DFT results

- N6NbTi5 (space group P-3m1), substitutional Zr on the Nb site (ZrNb), 1 out of 4: r2SCAN a-axis length 3.017 Å, cell length c 14.89 Å, mean dopant–neighbour distance over the 6 closest atoms 2.230 Å, relative change in mean atomic volume 0.585 %
- Ge2SiSn (space group P-4m2): PBE a-axis length 4.162 Å, cell length c 5.935 Å
- zirconium(III) nitride (space group P6_3/mmc): r2SCAN a-axis length 3.187 Å, cell length c 5.490 Å
- chalcopyrite CuGaSe2 (space group I-42d), As substituting for Se, under +1.2% of biaxial strain in the (001) plane, 6.25% As: PBEsol a-axis length 5.657 Å, cell length c 10.97 Å, mean dopant–neighbour distance over the 4 closest atoms 2.380 Å, relative change in mean atomic volume 0.127 %
- NiPd (space group P-6m2), substitutional Co on the Ni site (CoNi), 1 out of 18: PBEsol a-axis length 2.652 Å, cell length c 4.184 Å, mean dopant–neighbour distance over the 12 closest atoms 2.610 Å, relative change in mean atomic volume 0.013 %
- Hf2SSeSi2 (space group P4mm): PBEsol a-axis length 3.519 Å, calculated density 8.558 g/cm³, avg. NN distance rNN 2.613 Å, avg. distance from Hf to its 9 NNs 2.748 Å
- In2O7SiSn (space group Cm): PBEsol a-axis length 6.563 Å, b lattice parameter 8.875 Å, cell length c 5.124 Å, calculated density 5.532 g/cm³, avg. NN distance rNN 1.835 Å, β angle of the conventional unit cell 100.8 °
- TaW7 (space group P-4m2): PBEsol a-axis length 5.055 Å, cell length c 5.056 Å, calculated density 18.87 g/cm³, avg. NN distance rNN 2.598 Å, avg. distance from Ta to its 14 NNs 2.937 Å
- MoS3SeW (space group P3m1), substitutional Fe on the Mo site (FeMo), 1 out of 4: r2SCAN+D3(BJ) a-axis length 3.206 Å, cell length c 12.43 Å, mean dopant–neighbour distance over the 6 closest atoms 2.353 Å, relative change in mean atomic volume -0.356 %
- nonacobalt octasulfide (space group I4/mmm), substitutional Mn on the Co site (MnCo) (7-fold site), 1 out of 18: PBE a-axis length 6.932 Å, cell length c 9.808 Å, mean dopant–neighbour distance over the 7 closest atoms 2.322 Å, relative change in mean atomic volume 0.423 %
- Co6Ge6Mg (space group P6/mmm): PBEsol a-axis length 4.993 Å, cell length c 7.626 Å, calculated density 8.206 g/cm³, avg. NN distance rNN 2.417 Å, avg. distance from Ge to its 6 NNs 2.448 Å [lab value: a = 5.071, c = 7.745 Å (diffraction)]
- In16NO23 (space group P1): r2SCAN a-axis length 7.866 Å, b lattice parameter 7.878 Å, cell length c 8.009 Å
- Sr3Sn2O7 (space group Cmcm): r2SCAN a-axis length 20.59 Å, b lattice parameter 5.808 Å, cell length c 5.731 Å [lab value: a = 20.688, b = 5.736, c = 5.71 Å (diffraction, on the paper's own axes)]
- Mg6ZnO7 (space group C2/m): PBEsol a-axis length 9.892 Å, b lattice parameter 2.985 Å, cell length c 8.948 Å
- C5Si3Sn2 (space group P3m1): PBE a-axis length 3.297 Å, cell length c 13.60 Å, calculated density 4.953 g/cm³, avg. NN distance rNN 1.963 Å, avg. distance from C to its 4 NNs 2.029 Å
- Ga4As3Sb (space group Amm2): PBEsol a-axis length 4.102 Å, b lattice parameter 8.211 Å, cell length c 11.60 Å
- BiSSbTe2 (space group Cm): PBE+D3(BJ) a-axis length 7.264 Å, b lattice parameter 4.195 Å, cell length c 9.976 Å, calculated density 6.959 g/cm³, avg. NN distance rNN 2.964 Å, avg. distance from S to its 6 NNs 2.945 Å
- B2C4Li (space group Amm2): PBEsol a-axis length 3.610 Å, b lattice parameter 7.894 Å, cell length c 4.521 Å, calculated density 1.975 g/cm³, avg. NN distance rNN 1.598 Å, minimum distance between any two atoms 1.444 Å
- GeRu2Si (space group P4/mmm), substitutional Al on the Ge site (AlGe), 1 out of 8: PBEsol a-axis length 2.948 Å, cell length c 5.927 Å, mean dopant–neighbour distance over the 8 closest atoms 2.597 Å, relative change in mean atomic volume -0.256 %
- strontium iron arsenide (space group I4/mmm): PBE (remark: doubtful) a-axis length 3.972 Å, cell length c 11.67 Å, calculated density 6.298 g/cm³, avg. NN distance rNN 2.517 Å, minimum distance between any two atoms 2.324 Å [lab value: a = 3.928, c = 12.392 Å (tetragonal ThCr2Si2-type (122), powder X-ray diffraction), density = 6.098 g/cm³ (ThCr2Si2 type, single crystal, 250 K, single-crystal x-ray diffraction)]
- Al6NiPt3 (space group P3m1), substitutional Hg on the Al site (HgAl) (site 1 of 6), 4.17% Hg doping: PBEsol a-axis length 4.178 Å, cell length c 10.24 Å, mean dopant–neighbour distance over the 6 closest atoms 2.663 Å, relative change in mean atomic volume 1.106 %
- NbSn2 (space group Fddd): PBEsol a-axis length 5.626 Å, b lattice parameter 9.812 Å, cell length c 19.06 Å [lab value: a = 5.648, b = 9.86, c = 19.127 Å (diffraction, on the paper's own axes)]
- Al3Zr4 (space group Cmmm): PBE a-axis length 5.447 Å, b lattice parameter 9.435 Å, cell length c 5.397 Å
- 2H delafossite copper indium oxide, substitutional Co on the In site (CoIn), 1 out of 8: PBEsol a-axis length 3.255 Å, cell length c 11.47 Å, mean dopant–neighbour distance over the 6 closest atoms 1.962 Å, relative change in mean atomic volume -3.818 %